DFT results

According to r²SCAN, Ba<sub>2</sub>LaNbO<sub>6</sub> (C2/m) ((001) plane strained biaxially by -1.2%) has a volume of 16.0 Å³/atom. Experimentally, unstrained Ba2LaNbO6 (C2/m) has a volume of 16.10 Å³/atom (diffraction).
At the CHGNet 0.3.0 (machine-learned potential) level, PdNi (R-3m) ((0001) plane strained biaxially by +0.75%) shows a volume of 13.5 Å³/atom.
According to PET-OMat-S (machine-learned potential), InGaAsSb (Pmm2) has a volume of 29.9 Å³/atom.
At the PW91 level, MgCdAsCl (P-6m2) shows a volume of 26.5 Å³/atom.
According to PBEsol, CoNiSi (F-43m) has a volume of 12.3 Å³/atom.
At the PET-OMat-S (machine-learned potential) level, TaW<sub>3</sub>Si<sub>8</sub> (Immm) shows a volume of 13.9 Å³/atom.
According to SevenNet-0 (machine-learned potential), ZnSiN<sub>2</sub> (zinc silicon nitride) (P3m1) (pressurized to 3 GPa) has a volume of 10.7 Å³/atom.
At the PBEsol level, K<sub>3</sub>NaTe<sub>2</sub>O<sub>6</sub> (P-3) ((0001) plane strained biaxially by -1.2%) shows a volume of 17.6 Å³/atom.
At the PBEsol+U level, TiSiO<sub>4</sub> (titanium orthosilicate) (Cmmm) shows a volume of 9.1 Å³/atom.
At the PBE level, L10 iron platinum (P4/mmm) shows a volume of 14.0 Å³/atom. In experiments on FePt (P4/mmm), the volume is 13.80 Å³/atom (diffraction).
According to PBE+D3(BJ), SnZnO<sub>2</sub> (Pm) (pressurized to 12 GPa) has a volume of 12.9 Å³/atom.
According to PW91, B31 nickel monosilicide has a volume of 12.3 Å³/atom. As measured, NiSi (Pnma) has a volume of 12.09 Å³/atom (diffraction).
At the LDA level, ordered W<sub>0.5</sub>Mo<sub>0.5</sub>S<sub>2</sub> (P-6m2) shows a volume of 16.8 Å³/atom.
At the PBE+rVV10L level, BaHgPbSe<sub>3</sub> (P-6) (pressurized to 8 GPa) shows a volume of 28.3 Å³/atom.
According to MS2, cubic perovskite barium zirconate has a volume of 14.8 Å³/atom. As measured, BaZrO3 (Pm-3m) has a volume of 14.73 Å³/atom (diffraction).
At the PBE+D3(BJ) level, SnGeGaSb<sub>3</sub>Se<sub>8</sub> (Pm) shows a volume of 24.1 Å³/atom.
At the PBE+D3(BJ) level, S (sulfur) (Pbam) shows a volume of 20.0 Å³/atom. In the lab, S (Fddd) shows a volume of 26.15 Å³/atom (293 K, diffraction).
According to PET-OMAD-S+D3(BJ) (machine-learned potential), LiNbS<sub>3</sub> (R3c) has a volume of 17.8 Å³/atom.
At the LDA level, PbSnCO (P3m1) shows a volume of 18.7 Å³/atom.
At the PBE level, TaOTe (Cmmm) shows a volume of 18.8 Å³/atom.
At the vdW-DF-cx level, CuSe2NbO7 (Cmcm) shows a volume of 13.1 Å³/atom.
At the PBE+D3 level, Ag6AsPO8 (P23) (at 16 GPa) shows a volume of 12.5 Å³/atom.
According to PBE, ordered Ge<sub>0.25</sub>Si<sub>0.75</sub> (P3) has a volume of 21.3 Å³/atom.
At the PET-OMat-S (machine-learned potential) level, TaGe<sub>2</sub> (tantalum digermanide) (I4/mmm) (under uniaxial strain of +2% in the [100] direction) shows a volume of 16.6 Å³/atom. Experiment gives unstrained TaGe2 (P6222) a volume of 15.79 Å³/atom (diffraction).